Simulation summary

Crystal; Space group; Case; Theory; Remark; Result; experimental value
NiMnSrGe2; I-4m2; -; DFT (PBEsol); without LO-TO splitting; top zone-centre optical mode 281 cm^-1; -
In2CdGeO6; R3; -; WC; -; "calculated largest gap near EF 0.962 eV; calculated E_LUMO − E_HOMO 0.962 eV"; -
MoNb2Si2; P4/mbm; chromium on the molybdenum site (Cr_Mo), substituted fraction x = 1/6; vdW-DF; -; "mean density of states in a window of roughly ±0.4 eV centred on EF 0.652 states/eV per atom; spin polarization P close to the Fermi level 1.69 %; largest on-site spin moment 2.206 μ_B"; -
HfTiNiSi2; I-4m2; Nb substituting for Hf, 1 in 5; hybrid DFT (HSE06); -; calculated E_LUMO − E_HOMO 0.000 eV; -
K2W2O7; P21/c; (010) surface, 20.6 Å film; BEEF-vdW; -; electron affinity χ 3.15 eV; -
PbPo; Fm-3m; -; PET-MAD-S 1.6 (machine-learned potential); -; volume per atom 37.0 Å³ per atom; volume 35.77 Å³/atom (diffraction)
Co2AgCu2Al5; Cm; (010) surface, 6.0 Å film; hybrid DFT (HSE06); doubtful: it includes the strain energy of another functional's geometry; surface energy γ 1.56 J m-2; -
Bi2O2Se; I4/mmm; ruthenium on the bismuth site (Ru_Bi), substituted fraction x = 1/18; DFT (r2SCAN); -; "lattice constant a 3.886 Å; cell parameter along the c axis 12.41 Å; lattice volume change on a per-atom basis 0.658 %"; -
CdMgSSe (100) surface; Pmn21; film thickness 10.4 Å; hybrid DFT (HSE06); -; electron affinity χ 3.53 eV; -
LaN2 (110) surface; Fm-3m; film thickness 8.1 Å; DFT (LDA); -; calculated band gap 0.00 eV; -
Al2CrV3C2 (11-20) surface; P3m1; film thickness 5.7 Å; DFT (PBEsol); -; "mean density of states in a window of roughly ±0.2 eV centred on EF 0.689 states/eV per atom; spin polarization P close to the Fermi level 14.58 %; largest on-site spin moment 1.654 μ_B"; -
Ca2SnO4; Pbam; Re substituting for Sn, 1 in 4; hybrid DFT (HSE06); doubtful; calculated largest gap near EF 1.962 eV; undoped Ca2SnO4 (Pbam): band gap 5.05 eV
ZrTi5Sn2; Pmm2; -; PET-OMAD-S (machine-learned potential); -; formation energy -0.32 eV/atom; -
Nb2Fe3Co; P63/mmc; Zn substituting for Fe, 1 in 18; SevenNet-0 (machine-learned potential); -; ΔE_sub 0.18 eV; -
Sn4AuCo; P4/mmm; -; MACE-MPA-0 (machine-learned potential); -; volume per atom 23.0 Å³ per atom; -
BiNi2LaAs (100) surface; P4/nmm; film thickness 4.4 Å; DFT (LDA); doubtful: it includes the strain energy of another functional's geometry; surface energy γ 1.00 J m-2; -